DFT (LDA) predicts that CaTiTeO6 (space group P312) has a mean clamped-ion dielectric constant of 4.245, a static refractive index n(0) averaged over directions of 2.060 and an optical birefringence (extraordinary minus ordinary) of -0.362.
MACE-MPA-0 (machine-learned potential) gives Ti5Mo3 (space group Im-3m) a formation energy per atom of -0.01 eV atom⁻¹.
DFT (LDA) gives chalcopyrite AgInSe2 (space group I-42d) (+1.5% biaxial strain in the (110) plane) (remark: without LO-TO splitting) a highest phonon wavenumber at q = 0 (without LO–TO splitting) of 209 1/cm. In the lab, unstrained AgInSe2 (I-42d) shows a highest zone-centre phonon of 219 cm⁻¹ (single crystal, polarised far-infrared reflectivity at room temperature).
PET-OMAD-S (machine-learned potential) predicts that TiO2 (titanium dioxide) (space group Pna21) (uniaxially strained by -2% along [010]) has a strain energy of 0.963 meV per atom and a σ (uniaxial, tension positive) of -0.624 GPa.
r2SCAN-L predicts that CuSiP2 (space group P-4m2) has a mean atomic volume of 17.6 Å³/atom.
DFT (PBEsol) predicts that MgPb5SSe5 (space group P2/m) ((001) plane strained biaxially by +4.5%) has a wavenumber of the lowest-lying optical phonon at the Brillouin zone centre (negative if imaginary) of 13.34 1/cm.
DD-RSH-CAM+SOC predicts that Hf3SnO8 (space group C2/m) has a calculated E_g^dir of 5.909 eV.
HSEsol gives Fe8Co2GaSn (space group I4/mmm) a magnetization M of 2.21 μB per atom.
DFT (PBEsol) gives Zn5S4Se (space group R3m) a θ_D from the mean sound velocity of 335.9 K.
DFT (PBEsol) predicts that Sc6YInO12 (space group R-3) (remark: without LO-TO splitting) has a highest phonon wavenumber at q = 0 (without LO–TO splitting) of 645 1/cm.
PET-OMat-S (machine-learned potential) predicts that YIrP2 (space group I-4m2) has a mean atomic volume of 18.4 Å³/atom.
PET-OMat-S (machine-learned potential) gives CaInP (space group P3m1) a K_0 of 40 GPa.
HISS gives MgGe4O9 (space group C2) an electron effective mass of 0.37 m_e.
rVV10 predicts that GeBi2Te4 (space group R-3m) (uniaxial [1-100] strain of +1.5%, laterally clamped) has a strain energy of 1.674 meV per atom and a σ (uniaxial, tension positive) of 1.038 GPa.
PET-MAD-S 1.6 (machine-learned potential) predicts that Pd2CuAl4 (space group P4/mmm) has a formation energy per atom of -0.59 eV atom⁻¹.
PBEsol+DMFT predicts that Mn2Fe2HfZrSi4 (space group C222) (strained +1.8% in shear between [010] and [001]) has a maximum long-time d-shell magnetic moment in the paramagnetic phase of 2.517 Bohr magnetons and a maximum equal-time d-shell moment of 2.911 Bohr magnetons.